{"compound": "Ga2Al3As5", "space_group": "R3m, No. 160", "method": "DFT-HSE06", "calculated bandgap energy [eV]": 1.73}
{"compound": "SrPbS2O6", "space_group": "Pm, No. 6", "method": "DFT-PBE", "calculated bandgap energy [eV]": 3.66}
{"compound": "HfZr", "system": "(11-20) slab, ~10 Å thick, outermost Hf replaced by Ga", "method": "DFT-PBE", "calculated bandgap energy [eV]": 0.00}
{"compound": "galena (PbS)", "space_group": "Fm-3m", "system": "(001) surface, 9.0 Å film", "measured": "bulk PbS (galena, Fm-3m): band gap 0.4 eV", "method": "r2SCAN+rVV10", "calculated bandgap energy [eV]": 1.23}
{"compound": "MnFe", "space_group": "Pm-3m", "system": "(110) surface, 5.9 Å film", "method": "DFT-PBEsol", "calculated bandgap energy [eV]": 0.00}
{"compound": "Ni2SeTe", "space_group": "P4mm, No. 99", "system": "free-standing 2D crystal, N = 2 layers", "method": "PBE+D3(BJ)", "calculated bandgap energy [eV]": 0.00}
{"compound": "GeSiN2O", "space_group": "Cm, No. 8", "system": "(010)-oriented surface, film 8.9 angstroms in thickness", "method": "HSEsol", "calculated bandgap energy [eV]": 3.37}
{"compound": "Sb4S3Se3", "space_group": "Pmc21, No. 26", "system": "free-standing 2D crystal, 1L nanosheet", "measured": "Sb4S3Se3 (alloy, Pnma): band gap 1.33 eV (nanostructure, optical absorption)", "method": "HSE06@PBE", "calculated bandgap energy [eV]": 1.63}
{"compound": "AgIn", "system": "(100) slab, ~12 Å slab cut parallel to the {101} planes of the tetragonal parent structure", "method": "DFT-PBE", "calculated bandgap energy [eV]": 0.00}
{"compound": "In4B4N4As3P", "space_group": "P3m1, No. 156", "method": "DFT-PBEsol", "calculated bandgap energy [eV]": 0.00}
{"compound": "InSe", "space_group": "R3m, No. 160", "measured": "band gap 1.35 eV (layered bulk crystal, polytype not specified, optical transmission)", "method": "DFT (LDA)", "remark": "doubtful: the gap is so narrow that the bands may be crossed or inverted", "calculated bandgap energy [eV]": 0.13}
{"compound": "InGaAl2P4", "space_group": "R3m, No. 160", "method": "HSE06@PBE", "calculated bandgap energy [eV]": 2.07}
{"compound": "Sc4YN5", "space_group": "C2/m, No. 12", "system": "(100)-oriented surface, film 18.8 angstroms in thickness", "method": "DFT-HSE06", "calculated bandgap energy [eV]": 1.15}
{"compound": "BAlN2", "space_group": "P3m1, No. 156", "system": "(11-20)-oriented surface, film 8.6 angstroms in thickness", "method": "DFT-HSE06", "calculated bandgap energy [eV]": 3.80}
{"compound": "CdHgSSe", "space_group": "R3m, No. 160", "method": "SCAN", "remark": "doubtful: so small a gap may close between the k-points", "calculated bandgap energy [eV]": 0.05}
{"compound": "Hf2Te2HF3", "space_group": "Fmmm, No. 69", "method": "DFT-HSE06", "calculated bandgap energy [eV]": 0.49}
{"compound": "TiSi2O6", "space_group": "C222, No. 21", "method": "rSCAN", "calculated bandgap energy [eV]": 4.69}
{"compound": "CuPt-ordered InGaAs2", "space_group": "R3m, No. 160", "system": "(11-20)-oriented surface, film 8.4 angstroms in thickness", "measured": "Ga0.5In0.5As (alloy): band gap 0.8 eV (polycrystal, 100 K, direct, n = 5e16 to 2.5e18 cm-3, photoconductivity)", "method": "DFT (LDA)", "calculated bandgap energy [eV]": 1.02}
{"compound": "Mg4CdS5", "space_group": "I-4m2, No. 119", "system": "(100)-oriented surface, film 8.1 angstroms in thickness", "method": "HSE03", "calculated bandgap energy [eV]": 3.46}
{"compound": "InGaPAs", "space_group": "R3m, No. 160", "system": "(11-20)-oriented surface, film 8.3 angstroms in thickness", "method": "r2SCAN+D3(BJ)", "calculated bandgap energy [eV]": 1.48}
{"compound": "TiTaAl4", "space_group": "P2/m, No. 10", "system": "(100)-oriented surface, film 18.1 angstroms in thickness", "method": "DFT-r2SCAN", "calculated bandgap energy [eV]": 0.00}
{"compound": "wurtzite InP", "space_group": "P63mc, No. 186", "system": "(11-20)-oriented surface, film 8.3 angstroms in thickness", "measured": "InP (P63mc): band gap 1.42 eV (nanostructure, 300 K, photoluminescence)", "method": "PBE+D4", "calculated bandgap energy [eV]": 1.51}
{"compound": "TiZrO4", "space_group": "P4/nbm, No. 125", "measured": "TiZrO4 (alloy, Pbcn): band gap 3.65 eV (diffuse reflectance at room temperature)", "method": "TPSS", "calculated bandgap energy [eV]": 3.10}
{"compound": "ZrSi", "space_group": "P63/mmc, No. 194", "measured": "ZrSi (phase not stated): band gap 0 eV (metallic, no gap)", "method": "DFT-PBEsol", "calculated bandgap energy [eV]": 0.00}
{"compound": "In3AlN4", "space_group": "Pm, No. 6", "method": "DFT-PBE", "calculated bandgap energy [eV]": 0.32}
{"compound": "In2NP", "space_group": "P3m1, No. 156", "method": "DFT-HSE06", "calculated bandgap energy [eV]": 0.00}
{"compound": "GaAlN2", "space_group": "Pmn21, No. 31", "method": "rSCAN", "calculated bandgap energy [eV]": 3.48}
{"compound": "zinc-blende GaAs", "space_group": "F-43m", "system": "(110) surface, 4.0 Å film", "measured": "bulk GaAs (zincblende, F-43m): band gap 1.42 eV (300 K, spectroscopic ellipsometry)", "method": "DFT-r2SCAN", "calculated bandgap energy [eV]": 1.87}
{"compound": "strontianite (SrCO3)", "space_group": "Pnma, No. 62", "system": "(001)-oriented surface, film 12.6 angstroms in thickness", "method": "PBEsol+D3(BJ)", "remark": "doubtful", "calculated bandgap energy [eV]": 4.28}
{"compound": "Sn2GeS3Se3", "space_group": "P31m, No. 157", "method": "PBE+D3(BJ)", "calculated bandgap energy [eV]": 0.54}
{"compound": "Pd", "system": "(111) film, about 11 Å thick", "method": "DFT (LDA)", "calculated bandgap energy [eV]": 0.00}
{"compound": "CrOCl", "space_group": "Pmmn, No. 59", "measured": "band gap 2.8 eV", "method": "rev-vdW-DF2", "calculated bandgap energy [eV]": 0.59}